Within DFT (PBEsol), tetragonal LaAuCuGa2 (P4/nmm) is found to have an electronic density of states near the Fermi level (within about 0.4 eV) of 0.550 states/eV per atom.
purple plague (AuAl2) (Fm-3m) was studied in HSEsol, where its calculated Eg equals 0.00 eV. Measurements on it find a band gap of 0 eV (a metal, no gap).
Within hybrid DFT (HSE06), alpha-AgGaO2 (R-3m) is found to have a mass density of 7.202 g/cm3, an average nearest-neighbour interatomic distance of 2.025 angstrom, an a of 3.002 angstrom, a unit cell dimension c of 18.57 angstrom and an average distance d_avg from Ga to the 6 nearest atoms of 2.001 angstrom. Experimentally, it has a = 2.991, c = 18.555 Å (3-layer polytype, powder XRD).
Within PET-OMAD-S (machine-learned potential), monoclinic TaAsP (Cm) is found to have a ΔEf of -0.63 eV/atom.
rhombohedral CsTmO2 (R-3m) was studied in PBEsol+U, where its cell volume per atom equals 17.6 A^3/atom.
Within SevenNet-0 (machine-learned potential), cubic HfPtCo4 (F-43m) is found to have a ΔEf of -0.40 eV/atom.
monoclinic ZrTiCl4Br4 (P2) (superlattice, 1/1 stacking) was studied in SCAN0, where its calculated Eg equals 4.14 eV.
Within DFT (PBEsol), tetragonal SrMg2P2 (I4/mmm) is found to have a hole effective mass mh* harmonically averaged over directions of 0.453 mₑ.
AlB2-type LuB2 was studied in HSE12s, where its bulk elastic modulus equals 184 GPa.
Within DFT (r2SCAN), monoclinic Zr2Ta2Pt4SiGe3 (Pm) (superlattice, 1/1 stacking) is found to have a cell volume per atom of 16.3 A^3/atom.
Within optB88-vdW, YLuAg2Te4 (P-3m1) (1 + 1 superlattice) is found to have a calculated Eg of 0.64 eV.
rhombohedral LiSmTe2 (R-3m) was studied in r2SCAN+SOC, where its magnetic moment equals 1.30 Bohr magnetons per atom.
TiNbIr2SiGe (P-6m2) (2 + 2 superlattice) was studied in MS-PBEl (remark: doubtful: the cell's symmetry or starting geometry may have kept it from a lower structure), where its ΔEf equals -0.75 eV/atom.
tetragonal Rh6IrPt (P4/mmm) (superlattice, 1/1 stacking) was studied in PET-MAD-S 1.6 (machine-learned potential), where its shear modulus (VRH average) equals 145.5 GPa, its isotropic Young's modulus in the Voigt–Reuss–Hill (VRH) scheme equals 367.0 GPa, its polycrystalline Poisson's ratio ν (Hill average) equals 0.261, its isotropic aggregate VP equals 5.497 km s⁻¹, its aggregate shear-wave velocity VS equals 3.125 km s⁻¹ and its θD^el equals 429.2 K.
trigonal Hf3Zr3CN (P312) (superlattice, 2/2 stacking) was studied in DFT (PBEsol), where its cell volume per atom equals 17.7 A^3/atom.
orthorhombic AgInSe2 (Pmn2_1) was studied in LAK, where its electronic density of states near the Fermi level (within about 0.4 eV) equals 0.054 states/eV per atom.
Within DFT (r2SCAN), orthorhombic IrCd2Sn2 (Aea2) (superlattice, 1/1 stacking) is found to have a ΔEf of 0.00 eV/atom.
Within DFT (r2SCAN), Sr2MnZnO2Se2 (P3m1) is found to have a mass density of 4.750 g/cm3, an average nearest-neighbour interatomic distance of 2.202 angstrom, an a of 4.059 angstrom, a unit cell dimension c of 11.89 angstrom and an average distance d_avg from Se to the 3 nearest atoms of 2.541 angstrom.
trigonal Ti4ZnGaN2 (P-3m1) (superlattice, 2/2 stacking) was studied in PET-OMAD-S (machine-learned potential), where its cell volume per atom equals 12.7 A^3/atom.
Within MS0, rhombohedral K2TaNbO6 (R3m) (superlattice, 1/1 stacking) (remark: doubtful) is found to have a hole effective mass mh* harmonically averaged over directions of 1.747 mₑ.
Within PET-OMAD-S (machine-learned potential), AgAl2S3Br (Cm) is found to have a bulk elastic modulus of 34 GPa.
An ultrathin sheet of Mn2SSe2 was studied in HSE12s, where its electronic density of states near the Fermi level (within about 0.2 eV) equals 0.235 states/eV per atom, its spin polarization ratio near the Fermi energy equals 100 % and its largest single-site spin moment (m_max) equals 4.351 μ_B.
tetragonal Ti3NbCu2 (P4/mmm) was studied in PET-OMat-S (machine-learned potential), where its C44 equals 48.41 GPa, its highest phonon frequency at q = 0 for the cell used in the calculation equals 247.4 cm⁻¹ and its polycrystalline Poisson's ratio ν (Hill average) equals 0.412.
Within DFT-LDA, rhombohedral NbS2 (R3m) is found to have a ΔEf of -1.24 eV/atom. As measured, NbS2 (phase not stated) has a formation enthalpy of -356 kJ/mol (298.15 K).
Within PBEsol+SOC, trigonal Co2PtNi3 (P3m1) is found to have an electronic density of states near the Fermi level (within about 0.4 eV) of 1.290 states/eV per atom, a largest single-site spin moment (m_max) of 1.761 μ_B and a maximum on-site orbital magnetic moment (absolute value) of 0.088 μ_B.
Within PET-OMat-S (machine-learned potential), orthorhombic CrAu5 (Cmmm) is found to have a bulk elastic modulus of 121 GPa.
Within DFT (r2SCAN), Ag2SnAs2 (P-3m1) is found to have a mass density of 7.468 g/cm3, an average nearest-neighbour interatomic distance of 2.745 angstrom, an a of 4.115 angstrom, a unit cell dimension c of 7.345 angstrom and an average distance d_avg from As to the 7 nearest atoms of 2.795 angstrom.
CsRbZn2P2 (P-3m1) was studied in DFT (r2SCAN), where its ΔEf equals -0.54 eV/atom.
Within hybrid DFT (HSE06), rhombohedral Lu2SbBi (R-3m) is found to have an electronic density of states near the Fermi level (within about 0.4 eV) of 0.106 states/eV per atom.
Within MS-B86bl, cubic NbCoSi (F-43m) is found to have a cell volume per atom of 14.6 A^3/atom.
cubic LiCo2Si (Fm-3m) was studied in PBEsol+DMFT, where its calculated Eg equals 0.00 eV.
Within DFT (r2SCAN), RuBC (Pmm2) (1 + 1 superlattice) is found to have a cell volume per atom of 8.9 A^3/atom.